Simulation summary

| Compound | Symmetry | Case | Method | Remark | Result | measured |
|---|---|---|---|---|---|---|
| As2Se3 | P-3m1 | +1.6% biaxial strain in the (0001) plane | mBJ | - | calculated band gap 0.7 eV | unstrained As2Se3 (amorphous): optical gap = 1.73 eV (optical absorption and reflectivity) |
| L10 VPt | - | ε_[001] = +1%, uniaxial | r2SCAN | - | calculated band gap 0.0 eV | - |
| Ga2 Ru1 | Fddd | +0.75% (001) biaxial strain | PBEsol on HSE06 bands + SOC | - | electron mobility at 300 K (mean over directions) 12.84 cm²/(V s); electron mobility at 300 K (in the strained plane, on average) 10.87 cm²/(V s); electron mobility at 300 K (normal to the strained plane) 16.77 cm²/(V s); hole mobility at 300 K (mean over directions) 639.5 cm²/(V s); hole mobility at 300 K (in the strained plane, on average) 649.3 cm²/(V s); hole mobility at 300 K (normal to the strained plane) 619.8 cm²/(V s) | Ga2 Ru1 (Fddd): hole mobility = 129 cm²/(V s) (polycrystal, 95% dense, 1.1e+18 carriers per cm³, 300 K, Hall mobility, Hall effect) |
| Ag1 Al2 Li1 | P4/mmm | - | HSE06 | doubtful: it includes the strain energy of another functional's geometry | energy of formation -0.1 eV per atom | - |
| Ca4 Mg1 Se5 | R-3m | - | HSE12 | - | calculated smallest direct gap 4.094 eV | - |
| Hf1 Mg1 Ni1 Zn1 | F-43m | - | r2SCAN | - | volume 16 Å³ per atom | - |
| ordered Cd$_{0.25}$Zn$_{0.75}$Se | R3m | -2.4% (11-20) biaxial strain | PBEsol | without LO-TO splitting | top optical phonon 244 cm⁻¹ | - |
| ordered Hg$_{0.25}$Zn$_{0.75}$S$_{0.5}$Te$_{0.5}$ | P3m1 | - | PBEsol | - | volume 25 Å³ per atom | - |
| C1 N2 Ru2 Ti1 | Cm | in the TiMo$_2$CN$_2$ lattice | HSEsol | - | calculated band gap 0.0 eV | - |
| ordered CsSr$_{0.5}$Ca$_{0.5}$I$_3$ | Fm-3m | - | PET-MAD-S 1.6 (machine-learned potential) | - | energy of formation -2.0 eV per atom | - |
| Sr6SeSTe4 | C2/m | - | r2SCAN | without LO-TO splitting | top optical phonon 194 cm⁻¹ | - |
| Ag1 Au1 Cu1 Pd1 | I-4m2 | - | PET-OMat-S (machine-learned potential) | - | elastic constant C44 53.66 GPa; Poisson's ratio (Hill average) 0.380; longitudinal speed of sound in a polycrystal 3.725 km/s; transverse speed of sound in a polycrystal 1.637 km/s; elastic Debye temperature 219.7 K | - |
| Ag1 In4 Pd2 Sr1 | Immm | - | LDA | - | volume 21 Å³ per atom | - |
| Li1 O1 Tl1 | R-3m | - | MACE-MPA-0+D3(BJ) (machine-learned potential) | - | shear modulus (Hill average) 14.96 GPa; Young's modulus (Hill average) 39.08 GPa; elastic constant C11 90.60 GPa; elastic constant C12 33.17 GPa; elastic constant C13 15.62 GPa; elastic constant C33 34.40 GPa | - |
| F6 Hg1 Rb1 Sc1 | P312 | uniaxial [11-20] strain of +2.4%, laterally clamped | r2SCAN | - | mean distance to the nearest neighbour 2.156 Å; shortest distance from Rb to its first shell of neighbours 2.861 Å; longest distance from Rb to its first shell of neighbours 2.894 Å | - |
| As1 Ga1 S1 Zn1 | R3m | - | mTASK | - | calculated smallest direct gap 2.455 eV | - |